DFT results

SnSc₆GeS₄ (#12) / LDA / density of states within about 0.4 eV of the Fermi level 0.557 states/eV per atom
TaPt3 (Pmmn), on the lattice of TaAu3 / LDA / density of states within about 0.4 eV of the Fermi level 0.627 states/eV per atom
Pb₂MgSbBi (#36) / HSE06 / formation energy -0.12 eV per atom
MgZn3Te4 (P-43m) / LDA / theoretical band gap 1.20 eV; vs lab value: MgZn3Te4 (alloy, F-43m): band gap 2.4 eV (UV-vis-NIR transmittance)
C₁₀H₈Br₂Fe (#4), pressurized to 3 GPa / HSE06+D3(BJ) / theoretical band gap 4.83 eV
chromium diarsenide (#34), pressurized to 10 GPa / N12 / volume 14.9 Å³ per atom
Nb₂NiLaO₇Cl (#123) / PET-OMat-S (machine-learned potential) / bulk modulus 137 GPa
Rh₂Ta (#141) / PBEsol / density of states within about 0.4 eV of the Fermi level 0.577 states/eV per atom / energy relative to the Pnma structure -22.20 meV/atom
C₄H₁₀Se (#1), (010) in-plane biaxial strain of +1% / TASK / hole mass (harmonic mean over directions) 4.583 m_e
InAu₅ (#10) / r2SCAN+rVV10 (remark: doubtful: it includes the strain energy of another functional's geometry) / energy relative to the R32 structure 3.31 meV/atom
ferrous chloride, nanosheet / LDA / magnetic moment 1.33 μB per atom
Ba2AgTl4Al3 (P-4m2) / r2SCAN+rVV10 / density of states within about 0.2 eV of the Fermi level 0.386 states/eV per atom
GaCuBeSe₃ (#9), (001) in-plane biaxial strain of +1% / PBEsol / theoretical band gap 0.82 eV
Ni₃MnSc₂ (#65) / PBEsol / lattice constant a 4.146 Å / lattice constant b 12.66 Å / lattice constant c 3.187 Å / density 6.371 g/cm³ / mean distance to the nearest neighbour 2.559 Å / shortest distance from Ni to its first shell of neighbours 2.515 Å
Pd3Cu2In2 (R-3m), +1% biaxial strain in the (0001) plane, other dimensions held / HSE06 / density of states within about 0.2 eV of the Fermi level 0.293 states/eV per atom / energy relative to the unstrained cell 2.644 meV/atom / mean in-plane stress, positive in tension 2.606 GPa
TiTaSi (#129) / MACE-MPA-0 (machine-learned potential) (remark: doubtful: the cell is unstable against strain in DFT) / shear modulus (Hill average) 43.68 GPa / Young's modulus (Hill average) 120.3 GPa / elastic constant C11 191.8 GPa / elastic constant C12 189.6 GPa / elastic constant C13 92.69 GPa / elastic constant C33 333.1 GPa
Cd₂SnPb₂Se₅ (#107) / r2SCAN / density of states within about 0.2 eV of the Fermi level 0.056 states/eV per atom
AlMg₂NaSeS₃ (#8) / HSE06 / electron effective mass 0.27 electron masses
FeO (I4/mmm), on the lattice of FeN / LDA+U / density of states within about 0.4 eV of the Fermi level 1.095 states/eV per atom / largest spin moment on one atom 3.637 μB; vs lab value: FeO (Fm-3m): ordered moment 4.03 μB (for Fe, for the composition Fe₀.₉₉O, at 8 K, by neutron diffraction, on a powder)
molybdenum monoboride (#141), pressurized to 4 GPa / r2SCAN / change in volume -1.198 %
Ag₂AsOF₅ (#44), (001) in-plane biaxial strain of +2% / HSE06 / onset of strong absorption (10 per μm) 6.899 eV / reflectance at 589 nm 3.253 % / refractive index at 589 nm 1.440 / extinction coefficient at 589 nm 0.000 / refractive index at 193 nm 1.558 / extinction coefficient at 193 nm 0.085
Lu5Cu4Al (P4/mmm) / PET-OMat-S (machine-learned potential) / elastic constant C44 46.43 GPa / Poisson's ratio (Hill average) 0.284 / longitudinal speed of sound in a polycrystal 3.601 km/s / transverse speed of sound in a polycrystal 1.977 km/s / elastic Debye temperature 242.2 K
GaAl (#166) / r2SCAN (remark: doubtful) / lattice constant c 13.36 Å
In4Al3As4P3 (R3m), at 1.5 GPa / TASK / theoretical smallest direct gap 1.662 eV